1. NaLiZnF4 (Cmcm, orthorhombic): DFT (r2SCAN) electron mass (along c) 0.62 m_e, electron mass (along b) 0.65 m_e, electron mass (along a) 0.67 m_e
2. Ac6UO12 (R-3, rhombohedral): DFT (r2SCAN) volume 18.3 Å³/atom
3. Nb3MoRu2 (Cmmm, orthorhombic): DFT (r2SCAN) absorption of a small sphere in water (400 to 700 nm) 7.8 μm²/μm³, absorption of a small sphere in water (700 to 1350 nm) 3.1 μm²/μm³
4. C8H12N6O4 (P21/c, monoclinic): r2SCAN+rVV10 electron mass (at 6° from the normal to the bc plane) 1.7 m_e, electron mass (at 6° from c) 7.0 m_e, electron mass (along b) 29 m_e
5. K3Er2TmO6 (C2/m): hybrid DFT (HSE06) (remark: 4f levels left out) calculated band gap 5.66 eV
6. Ca2Pt5InAl2 (P4/mbm, tetragonal): DFT (r2SCAN) interband ε2 (0.5 eV) 74, interband ε2 (0.75 eV) 49, interband ε2 (1 eV) 40, interband ε2 (1.25 eV) 29, interband ε2 (1.5 eV) 24, interband ε2 (2 eV) 15
7. double perovskite Sr2CrNbO6: hybrid DFT (HSE06) calculated band gap 3.27 eV; vs experiment: band gap 2.36 eV (diffuse reflectance)
8. Ca3CuZn (C2/m, monoclinic): DFT (r2SCAN) width of hyperbolic range 0.00 eV, mean interband ε2 from 800 to 2500 nm 32
9. TaRhAu2 (I-4m2, tetragonal): DFT (r2SCAN) plasma frequency 3.52 eV, rms Fermi velocity 3.84 ×10⁵ m/s, resistivity times mean free path 16.9 ×10⁻¹⁶ Ω m², lowest plasma frequency 2.47 eV, highest plasma frequency 3.94 eV, resistivity times mean free path along best axis 13.2 ×10⁻¹⁶ Ω m²
10. Sr2Ir4GaGe3 (P-4m2, tetragonal): DFT (r2SCAN) interband ε2 (0.5 eV) 55, interband ε2 (0.75 eV) 49, interband ε2 (1 eV) 34, interband ε2 (1.25 eV) 27, interband ε2 (1.5 eV) 22, interband ε2 (2 eV) 16
11. Ti2Zn2Sn (Cmmm, orthorhombic): DFT (r2SCAN) mean Bader basin volume (Ti) 12.6 Å³, mean Bader basin volume (Zn) 16.5 Å³, mean Bader basin volume (Sn) 24.4 Å³
12. CrVO2Cl2 (Pmm2): r2SCAN+U+rVV10 site moments (Cr) 2.44 μB